| crystal | space group | system | experiment | functional | remark | result |
|---|---|---|---|---|---|---|
| GeO8Zr3 | #25 | - | - | SevenNet-0 (machine-learned potential) | - | lowest q = 0 optical phonon frequency ν_opt (minus sign if imaginary) 56.94 cm⁻¹ |
| Ge3Pd4Si | #6 | on the lattice of Ni4SiGe3 | - | GGA-PBEsol | - | density of states within about 0.2 eV of the Fermi energy 0.234 states/eV per atom |
| Al3InN4 | Pm-3m | - | - | GGA-PBEsol | without LO-TO splitting | top zone-centre optical mode 736 cm⁻¹ |
| HfO3SeZr | #25 | - | - | GGA-PBEsol | - | average volume per atom 15.6 A^3/atom |
| hexagonal Rb3Sb | P63/mmc | - | - | r²SCAN | doubtful | hole effective mass (harmonic mean over directions) 1.369 m_e |
| cesium lithium yttrium chloride | #123 | P4/mmm order with 67% unlike pairs | Cs2LiYCl6 (Fm-3m): volume 28.82 Å³/atom (diffraction) | r²SCAN | - | average volume per atom 29.4 A^3/atom |
| tantalum monophosphide | #187 | at 2.5 GPa | - | GGA-PBEsol | - | density of states within about 0.2 eV of the Fermi energy 0.144 states/eV per atom |
| Na3V6N11 | P4bm | at 5 GPa | - | GGA-PBEsol | - | hole effective mass (harmonic mean over directions) 1.493 m_e |
| K2PdCl4 | I4/mmm | - | - | GGA-PBE | doubtful | density of states within about 0.2 eV of the Fermi energy 0.208 states/eV per atom |
| MoSSe | - | sheet | - | GGA-PBE | doubtful | ionization energy 6.00 eV |
| AlAs2Ga2P | #156 | +2.4% uniaxial strain along [0001] | - | GW (G0W0@LDA) | - | calculated smallest valence-to-conduction band gap at the same k-point 0.997 eV |
| zincblende lead(II) telluride | #216 | - | - | GFN1-xTB (tight binding) | - | relative energy (rocksalt phase = 0) 266.1 meV atom⁻¹ |
| As2Ge2Te5 | #164 | +1.6% biaxial strain in the (0001) plane | - | rev-vdW-DF2 | doubtful: the gap is so narrow that the bands may be inverted | hole effective mass (harmonic mean over directions) 0.082 m_e |
| AsIn3NP | #156 | -0.75% uniaxial strain along [0001] | - | GGA-PBE | - | average volume per atom 23.6 A^3/atom |
| Al2BaHfO6 | #123 | - | - | LAK | - | hole effective mass (harmonic mean over directions) 2.100 m_e |
| Pd2Si3 | #164 | - | - | LAK | - | density of states within about 0.2 eV of the Fermi energy 0.444 states/eV per atom |
| NbO6Sr2W | #83 | at 8 GPa | - | r²SCAN | - | average volume per atom 12.4 A^3/atom |
| MoReSe4 | #187 | - | - | rev-vdW-DF2 | - | enthalpy of formation -0.38 eV per atom |
| W6RhPt | P4/mmm | +2% biaxial strain in the (001) plane, other dimensions held | - | LDA | - | density of states within about 0.2 eV of the Fermi energy 0.950 states/eV per atom |
| Al3C5Hf3 | #194 | -2% biaxial strain in the (0001) plane | - | r²SCAN | - | lattice parameter a 3.252 Å; lattice parameter c 27.66 Å; ρ_calc 8.869 g/cm^3; average nearest-neighbor distance ⟨dNN⟩ 2.102 Å; shortest C–X distance (X in the first shell) 1.878 Å; longest C–neighbour distance in the first coordination sphere 2.325 Å |
| tetragonal potassium hexachlorostannate(IV) | - | +3% uniaxial strain along [001] | unstrained K2SnCl6 (P4/mnc): a = 7.058, c = 9.978 Å (diffraction); unstrained K2SnCl6 (cubic I1_1, Fm-3m): density 2.7 g/cm³ | r²SCAN | - | lattice parameter a 6.904 Å; lattice parameter c 10.63 Å; ρ_calc 2.684 g/cm^3; average nearest-neighbor distance ⟨dNN⟩ 2.637 Å; shortest Sn–X distance (X in the first shell) 2.438 Å; longest Sn–neighbour distance in the first coordination sphere 2.471 Å |
| CdMgO4Zn2 | #38 | - | - | r²SCAN+D3(BJ) | - | calculated smallest valence-to-conduction band gap at the same k-point 1.111 eV |
| Y3InN4 | I4/mmm | - | - | PET-OMAD-S (machine-learned potential) | - | VRH shear modulus G 101.0 GPa; Young's modulus (Voigt–Reuss–Hill average) 249.2 GPa; C11 299.8 GPa; C12 79.13 GPa; C13 91.73 GPa; C33 281.7 GPa |
| CrGaP | #189 | - | - | RPBE | - | calculated bandgap 0.00 eV |